Formula, Symmetry, Case, Functional, Atomic volume [Å^3/atom], observed
Mg4SnSiO8, "F-43m, no. 216", -, SevenNet-0+D3(BJ) (machine-learned potential), 10.5, -
fluorite-type PtGa2, -, +1.6% biaxial strain in the (001) plane, SevenNet-0 (machine-learned potential), 18.0, unstrained PtGa2 (Fm-3m): volume = 17.21 Å³/atom (diffraction)
Fe3Co2, C2/m, +2% biaxial strain in the (010) plane, PET-OMat-S (machine-learned potential), 11.7, -
CdHgZn2S4, Cm, -1% biaxial strain in the (100) plane, PET-MAD-S 1.6 (machine-learned potential), 22.2, -